With HSE06, we obtain for Ga2SbS4 in I4/m (+2.4% biaxial strain in the (001) plane, other dimensions held) (remark: doubtful: a missing or small moment may come from starting with too little spin, or none) a calculated band gap of 0.00 eV. With HSE06+D3(BJ), we obtain for Bi2S2Se in R-3m (-0.8% uniaxial strain along [1-100]) a lowest optical phonon at the zone centre (negative if imaginary) of 46.02 cm⁻¹. With PBEsol, we obtain for Mg3Hg3Se4Te2 in P3m1 a lowest optical phonon at the zone centre (negative if imaginary) of 14.62 cm⁻¹. Calculations on Sr3VPO8 in R3m (at 5 GPa) with vdW-DF-cx yield a volume of 12.7 Å³/atom. Calculations on Al₂AgCuSe₂Te₂ in P1 with HSE06 yield a calculated band gap of 2.10 eV. Calculations on Cs2Ag2ZnHgSe4 in C222 with rMS-RPBEl yield a calculated band gap of 0.52 eV. Calculations on CuAlSTe in Cc with r2SCAN yield a static dielectric constant of 9.5. Calculations on AlSiS in R3̄m (at 1 GPa) with rev-vdW-DF2 yield a lowest optical phonon at the zone centre (negative if imaginary) of 76.91 cm⁻¹, a mean lattice thermal conductivity at 300 K of 24.12 W/(m K), a lattice thermal conductivity across the c axis at 300 K of 33.51 W/(m K), a lattice thermal conductivity along the c axis at 300 K of 5.337 W/(m K) and a mean lattice thermal conductivity at 300 K with a single isotope of each element of 24.60 W/(m K). Calculations on Sc4CS2 in Cmmm with PBEsol yield a formation energy of -1.41 eV/atom. Calculations on γ′-Ni3Al in Pm-3m with PBEsol+DMFT yield a largest lasting moment of a d shell in the paramagnet of 0.150 μB, a largest instantaneous moment of a d shell of 0.999 μB and a mass enhancement of the quasiparticles of 1.655. Calculations on InB₄P₄Sb in I4̄ with PBEsol yield a volume of 14.8 Å³/atom. With HSE06, we obtain for ordered In₀.₂Ga₀.₂Al₀.₆Sb in R3m a calculated smallest direct gap of 0.796 eV. With SevenNet-0 (machine-learned potential), we obtain for InPd₉Sb₂ in P3̄m1 a lowest optical phonon at the zone centre (negative if imaginary) of 24.03 cm⁻¹. With HSE06, we obtain for Zn₂YSi₂ in C2/m (on the lattice of YAl2Si2) a density of states within about 0.2 eV of the Fermi level of 0.245 states/eV per atom. With r2SCAN, we obtain for TiSiC₂ in P4̄m2 (+2.4% uniaxial strain along [100], other dimensions held) a mean distance to the nearest neighbour of 1.953 Å, a shortest distance from C to its first shell of neighbours of 1.916 Å and a longest distance from C to its first shell of neighbours of 2.049 Å. With PBEsol, we obtain for Sn₂InCu₆Rh₃ in C2/m a volume of 14.0 Å³/atom. With r²SCAN+rVV10, we obtain for WSn₃SSe₇ in Pm a volume of 24.9 Å³/atom. Calculations on In4NPAs2 in P-42m with LDA yield a bulk modulus of 75 GPa. Experimentally, TaSe2 (P63/mmc) has a volume of 21.67 Å³/atom (diffraction). Calculations on 3R-tantalum(IV) selenide with r²SCAN+D3(BJ) yield a volume of 22.1 Å³/atom. With PET-OMat-S (machine-learned potential), we obtain for Ba2AuP in Fm-3m (remark: without LO-TO splitting) a highest zone-center phonon frequency of 126 cm-1. In experiments on unstrained Sn (I41/amd), the electron–phonon coupling constant is 0.7 (crystalline state). Calculations on beta-elemental tin in I4₁/amd (+1.5% uniaxial strain along [110]) with r2SCAN yield an electron-phonon coupling constant λ of 0.803 and an electrons' mean free path at 300 K of 8.388 nm. With r2SCAN, we obtain for Bi₂Sc₃Se in C2/m a density of states within about 0.4 eV of the Fermi level of 0.442 states/eV per atom. With r2SCAN, we obtain for ordered Sn₀.₅Ge₀.₂₅Si₀.₂₅ in Pmm2 (-2.25% uniaxial strain along [010], other dimensions held) a mean distance to the nearest neighbour of 2.539 Å, a shortest distance from Sn to its first shell of neighbours of 2.580 Å and a longest distance from Sn to its first shell of neighbours of 2.761 Å. With WC, we obtain for SrPdCu2 in R-3m a mean Fermi velocity of 6.433 10⁵ m/s. With LAK, we obtain for YCaSb in P4/nmm a density of states within about 0.2 eV of the Fermi level of 0.508 states/eV per atom. With PBEsol, we obtain for RhRbS₂ in R3m an elastic Debye temperature of 325.6 K. Calculations on Ge₂BiSbTe₅ in Cm with PBEsol yield a lowest optical phonon at the zone centre (negative if imaginary) of -46.79 cm⁻¹. With r2SCAN, we obtain for Pt3Al in Pm-3m (+0.8% biaxial strain in the (110) plane) a density of states within about 0.2 eV of the Fermi level of 0.659 states/eV per atom, a mean Fermi velocity of 3.997 10⁵ m/s, an energy relative to the unstrained cell of 2.461 meV/atom and a mean in-plane stress, positive in tension of 3.321 GPa. Calculations on ordered Sb₂Se₂Te₀.₅S₀.₅ in P2/m with rev-vdW-DF2 yield a volume of 28.2 Å³/atom. With PET-OMAD-S (machine-learned potential), we obtain for Na3As-type trisodium phosphide an elastic constant C44 of 11.10 GPa, a Poisson's ratio (Hill average) of 0.252, a longitudinal speed of sound in a polycrystal of 4.960 km/s, a transverse speed of sound in a polycrystal of 2.857 km/s and an elastic Debye temperature of 331.3 K. Calculations on LaMg in P4/nmm with revTPSS yield a density of states within about 0.2 eV of the Fermi level of 1.157 states/eV per atom. Calculations on InAg₂ in Cmcm (+1.5% biaxial strain in the (001) plane) with HISS yield a volume of 19.5 Å³/atom.